- LiBa4B3N6 (Im-3m, No. 229): DFT-r2SCAN incompressibility 68 GPa
- ordered Sc2Se0.5S2.5 (C2/m, No. 12): G0W0@r2SCAN (with r2SCAN's spin-orbit coupling added) calculated direct QP gap (G₀W₀+SOC) 1.49 eV, calculated energy of the minimum direct gap above Eg in G₀W₀ with SO coupling 0.00 eV
- Sn5SbTe4 (I4/mmm): DFT-r2SCAN enthalpy of formation -0.2 eV atom⁻¹
- Zn2Ga(BC4N4)3(CN)4 (P3m1, No. 156): r2SCAN+rVV10 volume per atom 16 Å³/atom
- CuMnGaS3 (Cm, No. 8): r2SCAN+rVV10 conduction-band density of states effective mass 0.39 m_e, hole density-of-states effective mass 3.70 m_e, minimum CB to CB+1 separation ΔE_min around the CBM 0.34 eV, minimum directional electron effective mass 0.23 m_e, heaviest principal electron mass 0.86 m_e, energy of the lowest opposite-spin conduction state above the conduction band minimum 0.00 eV
- SrTl2 (P63/mmc, No. 194): DFT-r2SCAN magnetic moment 0.0 μB per atom
- La2MoO6 (I41/acd, No. 142): r2SCAN+U calculated E_gap 3.1 eV; vs experimental value: optical gap 3.65 eV (at an unstated temperature, by reflection spectroscopy, on a powder)
- Cu2CdSiS4 (Pmn21, No. 31), (010)-oriented surface: r2SCAN+rVV10 semilocal electron affinity χ = E_vac − EC 3.79 eV, VBM depth below vacuum (semi-local functional) 5.24 eV
- Nd3N2SeBr (Pnma, No. 62): r2SCAN+D4 (remark: 4f moments left out) magnetic moment 0.0 μB per atom
- CdAu4Ge2S7 (Cc, No. 9): DFT-r2SCAN density 6.51 g/cc, ΔE vs. competing phases 101 meV/atom, cohesive energy 3.32 eV atom⁻¹
- BiTa3O9 (P21/m, No. 11): r2SCANh calculated E_gap 4.2 eV
- Ca2Ni12P7 (P-6, No. 174): DFT-r2SCAN magnetic moment 0.0 μB per atom
- Li6Mn15O32 (P-1, No. 2): r2SCAN+U (remark: the magnetic order is undecided) maximum local magnetic moment 3.30 Bohr magnetons, μ_0M_s 0.38 T, magnitude of the spin polarization at the Fermi level 0.00 %, ferromagnetic stabilization energy relative to the lowest competing magnetic order -1 meV per magnetic atom
- Tb4Pt3Cu (Pm, No. 6): DFT-r2SCAN incompressibility 101 GPa
- Ni5Si (Cmmm, No. 65): DFT-r2SCAN shear elastic modulus 99 GPa, E 259 GPa
- Ba3Fe3N5 (P-1), (100) surface: DFT-r2SCAN surface energy 0.5 J/m2
- double perovskite Ca2FeWO6 (P21/c): r2SCAN+U shear elastic modulus 65 GPa, E 171 GPa
- Ni4Ga3Ge (R3, No. 146): DFT-r2SCAN density 8.73 g/cc, ΔE vs. competing phases 12 meV/atom, cohesive energy 4.23 eV atom⁻¹, total DOS at the Fermi energy 0.24 per eV per atom
- MnPd3Ge2 (Pnma, No. 62), (012)-oriented surface: DFT-r2SCAN surface energy 1.2 J/m2
- Y2Ni4Ga3 (Cmce, No. 64), (021)-oriented surface: BEEF-vdW, on RPBE's structures adsorption energy ΔE_H calculated with the BEEF-vdW functional -0.63 eV, BEEF-vdW adsorption energy of CO -1.82 eV, BEEF-vdW adsorption energy of H relative to that of CO 1.19 eV
- Sr3Al3N5 (P-1, No. 2), (10-1)-oriented surface: r2SCAN+rVV10 E_vac − E_VBM 2.6 eV
- Sr2GaSi (Amm2, No. 38), (001)-oriented surface: RPA, on RPBE's structures ΔE_ads of CO at the RPA level -0.15 eV
- CaAg5In (Pnma, No. 62), (210)-oriented surface: DFT-r2SCAN vacuum work function 3.8 eV
- Y3GaO6 (Cmc21, No. 36), (110)-oriented surface: DFT-r2SCAN E_vac − E_VBM 5.6 eV